compound; space group; system; functional; remark; highest optical phonon frequency at Γ [cm-1]; experiment
Ti3Mo3Al2C4; P-3m1; -; SevenNet-l3i5 (machine-learned potential); without LO-TO splitting; 658; -
NbTaLi₂O₆; R-3; -; SevenNet-0 (machine-learned potential); without LO-TO splitting; 859; -
titanium(IV) oxide (TiO₂); P4₂/nmc; -; DFT (PBE); without LO-TO splitting; 638; TiO2 (rutile, P42/mnm): highest zone-centre phonon 826 cm⁻¹ (Raman)
Ti₂NbSi₆; C222; -; MACE-MPA-0 (machine-learned potential); without LO-TO splitting; 397; -
YAlO3; R32; -; DFT (PBEsol); without LO-TO splitting; 695; -
AgLiBaGeSe₄; I-4; +3% uniaxial deformation along [001], cell otherwise fixed; DFT (PBEsol); without LO-TO splitting; 307; -
hexagonal cadmium(II) selenide; -; +0.8% (0001) biaxial strain; PW91; without LO-TO splitting; 182; -
Zr2MoN3; P-3m1; -; PET-OMAD-S (machine-learned potential); without LO-TO splitting; 559; -
Zn₅MgO₆; Cm; -; MACE-MPA-0 (machine-learned potential); without LO-TO splitting; 544; -
wurtzite CdS; P63mc; -; DFT (PBE); without LO-TO splitting; 280; CdS (F-43m): highest zone-centre phonon 246 cm⁻¹ (film, 4.1 nm, 100 K, in situ resonant Raman)
Cu₂Li; P-3m1; constrained to the LiAg₂ lattice; PET-OMAD-S (machine-learned potential); without LO-TO splitting; 138; -
aluminum orthoniobate (AlNbO₄); P2₁/c; -; DFT (PBEsol); without LO-TO splitting; 730; -
LuHf2TaO8; I-4; -; MACE-MPA-0 (machine-learned potential); without LO-TO splitting; 783; -
L12 PtNi₃; Pm-3m; -; DFT (PBEsol); without LO-TO splitting; 264; -
Sn₈AuCu; C222; -; PET-OMat-S (machine-learned potential); without LO-TO splitting; 151; -
cadmium silicon diarsenide (CdSiAs₂); P3m1; -; DFT-LDA; without LO-TO splitting; 396; -
ordered Al₀.₅Ga₀.₅N; P3m1; -3% biaxial strain parallel to (11-20), zero out-of-plane strain; PET-MAD-S 1.6 (machine-learned potential); without LO-TO splitting; 772; -
AuCa₂As; Fm-3m; +1.5% (110) biaxial strain; DFT (PBEsol); without LO-TO splitting; 196; -
ZnHgSeTe; R3m; -3% uniaxial deformation along [0001], cell otherwise fixed; Stillinger-Weber (force field); without LO-TO splitting; 298; -
chalcopyrite magnesium silicon nitride; -; +1.5% (001) biaxial strain; DFT (PBE); without LO-TO splitting; 845; unstrained MgSiN2 (wurtzite-derived orthorhombic, Pna21): highest zone-centre phonon 1026 cm⁻¹ (powder, Raman)
rock salt titanium(III) nitride; -; -; DFT (PBEsol); without LO-TO splitting; 536; -
Cs2PdCl6; Fm-3m; -; DFT (PBEsol); without LO-TO splitting; 338; highest zone-centre phonon 338 cm⁻¹ (powder, far-infrared ATR peak)
wurtzite boron monophosphide; P6₃mc; under uniaxial strain of +3% in the [11-20] direction; GFN1-xTB (tight binding); without LO-TO splitting; 778; unstrained BP (zinc blende, F-43m): highest zone-centre phonon 794 cm⁻¹ (300 K, Raman scattering)
TaS2; -; sheet, +2% biaxial strain in its plane; DFT (PBEsol); without LO-TO splitting; 389; -